## ordered Sn0.375Si0.125Ge0.5 (space group Cm), neutral Sn vacancy defect (site 2 of 3), 32-atom cell
r²SCAN results
average outward displacement of the defect's nearest neighbors: -0.204 angstrom
maximum change in position of a host atom: 0.580 angstrom

## (101)-oriented ZnGa2S4 surface (space group I-42m), 9.3 Å film
PBE+U results
remark: doubtful: it includes the strain energy of another functional's geometry
surface energy γ: 0.51 J m-2

## D03 Ti3Nb
GGA-PBE results
ρ_calc: 5.656 g cm⁻³
mean distance to the closest neighbouring atom: 2.825 angstrom
unit-cell parameter a: 6.524 angstrom
avg. distance from Nb to its 8 NNs: 2.825 angstrom
avg. distance from Ti to its 8 NNs: 2.825 angstrom

## Li2Zn2AsP (space group P-4m2)
HSEsol results
calculated bandgap energy: 1.38 eV

## (001)-oriented rock salt ZrN surface (space group Fm-3m), 11.4 Å film
r²SCAN results
surface energy γ: 1.58 J m-2

## BaGa2As2 (space group P21/c), (010) surface, 9.9 Å film
GGA-PBEsol results
electron affinity (EA): 2.73 eV

## MoFe3 (space group P63/mmc)
GGA-PBEsol results
unit-cell parameter a: 5.051 angstrom
lattice parameter c: 4.048 angstrom

## (001)-oriented orthorhombic NaTaO3 surface (space group Pnma), 10.9 Å film
r²SCAN results
remark: doubtful: it includes the strain energy of another functional's geometry
surface energy γ: 1.21 J m-2

## (110)-oriented ordered Sc0.75In0.25N surface (space group P4/mmm), 11.4 Å film
LDA results
calculated minimum direct band gap: 0.806 eV

## ordered PtSe0.75S1.25, free-standing 2D crystal
SevenNet-l3i5 (machine-learned potential) results
remark: doubtful: the cell and its end members may not have kept one structure
mixing energy relative to isostructural PtS2 and PtSe2 sheets: 4.521 meV atom⁻¹

## (110)-oriented Fe3Sn surface (space group Fm-3m), 6.3 Å film
GGA-PBEsol results
magnetic moment: 1.84 Bohr magnetons per atom

## Pt2SSe3 (space group P3m1), Cl substituting for S, 1 in 4
r2SCAN+rVV10 results
electronic DOS in a window of about ±0.4 eV centered on the Fermi energy: 0.262 states/eV per atom

## ScInAl2N4 (space group I-4), Pb substituting for In, under -1% of biaxial strain in the (001) plane, 1 in 4
GGA-PBEsol results
remark: doubtful
net μ_spin per cell: 0.103 μ_B
highest spin moment of any atom: 0.018 μ_B

## (001)-oriented BaCeO3 surface (space group Pnma), 12.4 Å film
GGA-PBEsol results
electron affinity (EA): 3.03 eV

## TiSnS4 (space group P2/m), free-standing 2D crystal, 1 layer
LDA results
remark: doubtful: it includes the strain energy of another functional's geometry
heat of formation: -0.86 eV/atom

## Ni3In2Bi2 (space group C2/m)
GGA-PBE results
remark: doubtful: it includes the strain energy of another functional's geometry
heat of formation: 0.04 eV/atom

## ZrP2 (space group Pnma), neutral Zr interstitial, 24-atom cell, P-rich
GGA-PBEsol results
ΔE_f: 8.11 eV

## ordered ZnS0.5Se0.5 (space group P3m1)
LDA results
remark: doubtful: it includes the strain energy of another functional's geometry
heat of formation: -0.76 eV/atom

## WMoSi4 (space group Cmmm)
GGA-PBE results
heat of formation: -0.42 eV/atom

## 4H-SnS2 (space group P63mc), free-standing 2D crystal, 1 layer
PET-MAD-S 1.6+D3(BJ) (machine-learned potential) results
cleavage energy: 0.30 J m-2

## CdTe, (10-10) slab, about 12 Å thick, with S for the outermost Te
GGA-PBEsol results
E_vac − E_VBM: 5.67 eV

## GeSb2S2Te2 (space group R3m), free-standing 2D crystal, 1 layer
LDA results
remark: doubtful
E_vac − E_VBM: 6.30 eV

## Bi3SbTe6 (space group Cm), sheet, 1 layer
SevenNet-0+D3(BJ) (machine-learned potential) results
heat of formation: -0.14 eV/atom

## (110)-oriented zinc blende AlN surface, 10.9 Å film
GGA-PBE results
mean distance to the closest neighbouring atom: 1.866 angstrom
film thickness (nucleus to nucleus): 9.324 angstrom
minimum interatomic distance: 1.796 angstrom

## brookite TiO2 (space group Pbca), (010) surface, 9.2 Å film
HSE results
E_vac − E_VBM: 8.95 eV
lab value: TiO2 (anatase, I41/amd): ionisation energy 7.3 eV (valence band maximum relative to vacuum)

## SbVSe4 (space group P2/m)
PBE+D3(BJ) results
electronic DOS in a window of about ±0.2 eV centered on the Fermi energy: 0.598 states/eV per atom
spin polarization around the Fermi energy: 42.64 %
highest spin moment of any atom: 0.791 μ_B

## Ag4CaCdN2I2 (space group I4/mmm)
PET-OMAD-S (machine-learned potential) results
remark: doubtful: the cell and its end members may not have kept one structure
mixing enthalpy with respect to P4/mmm Ag2CaNI and P4/mmm Ag2CdNI: -28.31 meV atom⁻¹

## eta-AuSn4 (space group Ccce)
SevenNet-0 (machine-learned potential) results
cell volume per atom: 26.5 Å3/atom
lab value: AuSn4 (Aea2): volume 24.84 Å³/atom (diffraction)

## Ag2Co2AlGaO6 (space group Pmm2)
GGA-PBE results
remark: not the ground state
cell volume per atom: 11.7 Å3/atom

## Hf2SnGeO8 (space group Immm)
GGA-PBE results
heat of formation: -2.55 eV/atom

## (11-20)-oriented CdNiO2 surface (space group P3m1), 9.8 Å film
LDA results
mean distance to the closest neighbouring atom: 1.917 angstrom
film thickness (nucleus to nucleus): 8.786 angstrom
minimum interatomic distance: 1.785 angstrom

## ordered In0.5Al0.5N, (11-20) slab, about 8 Å thick (on the ordered crystal's own axes), with Ga for the outermost In
HSE results
calculated bandgap energy: 2.47 eV